DFT results

GeSiO4 in I-4, on the lattice of SnSiO4 by GGA-PBEsol (remark: without LO-TO splitting) => highest Γ-point phonon frequency 1026 1/cm
inverse perovskite Ti3AlN, -3% uniaxial strain along [110] by GGA-PBE (remark: without LO-TO splitting) => highest Γ-point phonon frequency 666 1/cm
loellingite iron diarsenide by GGA-PBEsol (remark: without LO-TO splitting) => highest Γ-point phonon frequency 342 1/cm
TlInI2 in P4/mmm by GGA-PBEsol (remark: without LO-TO splitting) => highest Γ-point phonon frequency 83 1/cm
GeSi5 in Pmma, at 4.5 GPa by GFN1-xTB (tight binding) (remark: without LO-TO splitting) => highest Γ-point phonon frequency 480 1/cm
B2 PdAl in Pm-3m by revPBE (remark: without LO-TO splitting) => highest Γ-point phonon frequency 220 1/cm
rutile FeF2 in P42/mnm, +1% uniaxial strain along [001] by r²SCAN (remark: without LO-TO splitting) => highest Γ-point phonon frequency 510 1/cm; vs lab value: unstrained FeF2 (P42/mnm): highest zone-centre phonon 496 cm⁻¹ (polarized Raman scattering at room temperature)
β-cristobalite silicon dioxide in Fd-3m by Vashishta (force field) (remark: without LO-TO splitting) => highest Γ-point phonon frequency 559 1/cm; vs lab value: SiO2 (rutile (stishovite), P42/mnm): highest zone-centre phonon 967 cm⁻¹ (Raman scattering)
AlB2-type scandium diboride, +1% uniaxial strain along [11-20] by GGA-PBEsol (remark: without LO-TO splitting) => highest Γ-point phonon frequency 766 1/cm
indium monosulfide in P-6m2, -1.5% biaxial strain in the (0001) plane by PET-MAD-S 1.6+D3(BJ) (machine-learned potential) (remark: without LO-TO splitting) => highest Γ-point phonon frequency 314 1/cm; vs lab value: unstrained InS (Pnnm): highest zone-centre phonon 317.6 cm⁻¹ (single crystal, 300 K, Raman scattering)
chalcopyrite AgInSe2 in I-42d by r²SCAN (remark: without LO-TO splitting) => highest Γ-point phonon frequency 207 1/cm; vs lab value: highest zone-centre phonon 219 cm⁻¹ (single crystal, polarised far-infrared reflectivity at room temperature)
NaCu3O2 in R-3m by GGA-PBE (remark: doubtful; without LO-TO splitting) => highest Γ-point phonon frequency 625 1/cm
AgO in P21/c, +0.8% biaxial strain in the (001) plane by GGA-PBE (remark: without LO-TO splitting) => highest Γ-point phonon frequency 521 1/cm
Hg5S4Se in I-4m2 by PET-OMat-S (machine-learned potential) (remark: without LO-TO splitting) => highest Γ-point phonon frequency 247 1/cm
Al3AsP2 in P3m1 by r²SCAN (remark: without LO-TO splitting) => highest Γ-point phonon frequency 444 1/cm
ScInAlN3 in Cm by PET-OMAD-S (machine-learned potential) (remark: without LO-TO splitting) => highest Γ-point phonon frequency 727 1/cm
Li6SbPTe8 in Amm2 by PET-OMat-S (machine-learned potential) (remark: without LO-TO splitting) => highest Γ-point phonon frequency 336 1/cm
Mo2Cu in P-3m1 by EAM (force field) (remark: without LO-TO splitting) => highest Γ-point phonon frequency 219 1/cm
NaYAsBr in R3m, +2% biaxial strain in the (0001) plane, other dimensions held by LDA (remark: without LO-TO splitting) => highest Γ-point phonon frequency 201 1/cm
SnSi2Ge3 in Imm2, -1.2% biaxial strain in the (001) plane by GGA-PBE (remark: without LO-TO splitting) => highest Γ-point phonon frequency 392 1/cm
rock-salt AgCl in Fm-3m, +0.8% biaxial strain in the (111) plane by GGA-PBEsol (remark: without LO-TO splitting) => highest Γ-point phonon frequency 119 1/cm; vs lab value: unstrained AgCl (Fm-3m): highest zone-centre phonon 119 cm⁻¹ (25 K, far-infrared reflection)
Ge3Sn3N8 in Pm by PET-OMat-S (machine-learned potential) (remark: without LO-TO splitting) => highest Γ-point phonon frequency 807 1/cm
MoSSe in P6_3mc, -0.8% uniaxial strain along [1-100] by LDA (remark: without LO-TO splitting) => highest Γ-point phonon frequency 449 1/cm; vs lab value: MoSSe (Janus 2H-type monolayer, P3m1): highest zone-centre phonon 444 cm⁻¹ (monolayer, 10 K, Raman)
CdMgTe2 in P3m1 by GGA-PBE (remark: without LO-TO splitting) => highest Γ-point phonon frequency 236 1/cm